At the HSE06+D3 level, BrClPt in P2₁/c, no. 14 shows a computed band gap of 2.7 eV. At the r2SCAN level, B₃CV in Pmn2₁, no. 31 (no spin) shows a computed band gap of 0.0 eV. At the r2SCAN level, BeGe₂Li₉ in P6/mmm, no. 191 shows a computed band gap of 0.0 eV. According to HSE06, Cl₆NaRb₂Sb in Fm-3m, no. 225 has a computed band gap of 3.9 eV. According to r2SCAN, CsKS₄Tl₂ in I422, no. 97 has a computed band gap of 1.8 eV. According to r2SCAN, H₂MoNb in P-6m2, no. 187 has a computed band gap of 0.0 eV. At the PBE level, tetragonal GaMnPt₂ shows a computed band gap of 0.0 eV. At the PBE level, C₃ThU in I2₁3, no. 199 shows a computed band gap of 0.0 eV. At the PBE level, O₇P₂V in Cm, no. 8 shows a computed band gap of 0.3 eV. At the HSE06 level, Cd₄MgSe₄Te in I-4, no. 82 shows a computed band gap of 1.8 eV. At the PBE level, iridium disulfide in Pa-3, no. 205 shows a computed band gap of 0.0 eV. When IrS2 (Pnma) is measured, the optical gap is 0.9 eV (300 K, direct). According to an optimally tuned hybrid with spin-orbit coupling, CsN₂Ta in I-42d, no. 122 has a computed band gap of 3.4 eV. In experiments on CsN2Ta (Fd-3m), the band gap is 2.2 eV (powder, diffuse reflectance). At the r2SCAN level, GdN₄NbV in Amm2, no. 38 shows a computed band gap of 0.0 eV. According to PBE, LaCr2Ge2 in I4/mmm has a computed band gap of 0.0 eV. According to HSE06, lithium hafnate in C2/c, no. 15 has a computed band gap of 6.0 eV. At the HSE06 level, Ag₃CsSe₂ in C2/m, no. 12 shows a computed band gap of 1.1 eV. At the HSE06 level, Li₂O₆TeZr in R3, no. 146 shows a computed band gap of 4.9 eV. In the lab, it shows a band gap of 4.08 eV. According to PBE0, F₆ScY in Fm-3m, no. 225 has a computed band gap of 10.2 eV. At the r²SCAN+U level, CoK₂O₃ in P-1, no. 2 shows a computed band gap of 1.6 eV. At the HSE06 level, Cs₂F₆InTl in C2/m, no. 12 shows a computed band gap of 5.5 eV. According to HSE06, FO₃TaZn in P-1, no. 2 has a computed band gap of 5.8 eV. According to r²SCAN+rVV10, Cl₂HoO₂Sc in P2₁/m, no. 11 (remark: 4f levels left out) has a computed band gap of 4.7 eV. At the HSE06 level, Ba4P2S in I-42d shows a computed band gap of 1.9 eV. According to HSE06, KBeVO4 in I-4 has a computed band gap of 5.1 eV. According to r2SCAN, N₂P in Pa-3, no. 205 has a computed band gap of 0.0 eV. At the DD-r²SCANH with spin-orbit coupling level, potassium hexachloroplumbate in Fm-3m, no. 225 shows a computed band gap of 4.0 eV. According to DD-r²SCANH with spin-orbit coupling, Cs₂NiSe₄ in C2/m, no. 12 has a computed band gap of 1.6 eV. According to PBE, B₄CrSiV₃ in Pmmn, no. 59 (no spin) has a computed band gap of 0.0 eV. At the PBE0 level, B1 strontium oxide shows a computed band gap of 5.5 eV. Experimentally, it has a band gap of 5.7 eV. At the HSE06 level, As₂P₄Sn₃Zn₃ in Cm, no. 8 shows a computed band gap of 0.3 eV. At the r2SCAN level, Ni3Fe3Se5S3 in Cm shows a computed band gap of 0.0 eV. At the r²SCAN+D3 level, Cu₃NaTe₂ in R-3m, no. 166 shows a computed band gap of 0.7 eV.